{"compound": "NaCl-type tin antimonide", "method": "PET-MAD-S 1.6 (machine-learned potential)", "shear modulus (Hill average) [GPa]": 32.70, "Young's modulus (Hill average) [GPa]": 82.41, "elastic constant C11 [GPa]": 131.8, "elastic constant C12 [GPa]": 19.95, "elastic constant C44 [GPa]": 22.48}
{"compound": "cesium dichloroiodide (CsICl₂)", "space_group": "R3̄m", "method": "DFT-PBEsol", "volume [Å³/atom]": 34, "measured": "volume 35.27 Å³/atom (diffraction)"}
{"compound": "Cu2HgHfS4", "space_group": "I-42m", "method": "SevenNet-l3i5 (machine-learned potential)", "shear modulus (Hill average) [GPa]": 14.49, "Young's modulus (Hill average) [GPa]": 40.26, "elastic constant C11 [GPa]": 69.41, "elastic constant C12 [GPa]": 58.78, "elastic constant C13 [GPa]": 53.84, "elastic constant C33 [GPa]": 75.08}
{"compound": "CuLaScO₄", "space_group": "I4mm", "method": "DFT-PBEsol", "volume [Å³/atom]": 12}
{"compound": "InGa₂N₃", "space_group": "P6₃mc", "method": "GFN1-xTB (tight binding)", "bulk modulus [GPa]": 91}
{"compound": "ZnCd3S4", "space_group": "P-43m", "method": "WC", "shear modulus (Hill average) [GPa]": 20.53, "Young's modulus (Hill average) [GPa]": 55.97, "elastic constant C11 [GPa]": 84.17, "elastic constant C12 [GPa]": 60.13, "elastic constant C44 [GPa]": 29.38}
{"compound": "Mg4HgO5", "space_group": "Immm", "method": "PBE+D3", "mean electron effective mass [m_e]": 0.31}
{"compound": "Pb₂SnNb₃O₉", "space_group": "P4/mmm", "system": "[001]–[100] shear strain: +4.5%", "method": "PET-MAD-S 1.6 (machine-learned potential)", "energy relative to the unstrained cell [meV/atom]": 3.894, "shear stress [GPa]": 2.001}